Simulation summary

[DFT (PBEsol)] Mg4Pd2GaAl (space group P-6m2) (remark: without LO-TO splitting): highest zone-center phonon frequency = 318 cm⁻¹
[MACE-MPA-0 (machine-learned potential)] HgSr2AsSb (space group #36) (remark: without LO-TO splitting): highest zone-center phonon frequency = 150 cm⁻¹
[DFT (PBEsol)] Rb2TeCl6 (space group I4/m) (remark: without LO-TO splitting): highest zone-center phonon frequency = 285 cm⁻¹ [experiment: Rb2TeCl6 (Fm-3m): highest zone-centre phonon = 300 cm⁻¹ (powder, Raman)]
[SevenNet-0 (machine-learned potential)] Ta11Ru (space group Immm) (remark: without LO-TO splitting): highest zone-center phonon frequency = 121 cm⁻¹
[DFT (PBEsol)] CuLa3O6 (space group #10) (remark: without LO-TO splitting): highest zone-center phonon frequency = 602 cm⁻¹
[DFT (PBEsol)] PdRu2Hf3 (space group #123) (remark: without LO-TO splitting): highest zone-center phonon frequency = 192 cm⁻¹
[SevenNet-0 (machine-learned potential)] HfGeSi2O8 (space group #35) (remark: without LO-TO splitting): highest zone-center phonon frequency = 876 cm⁻¹
[PET-MAD-S 1.6 (machine-learned potential)] In5AuPd6 (space group #71) (remark: without LO-TO splitting): highest zone-center phonon frequency = 184 cm⁻¹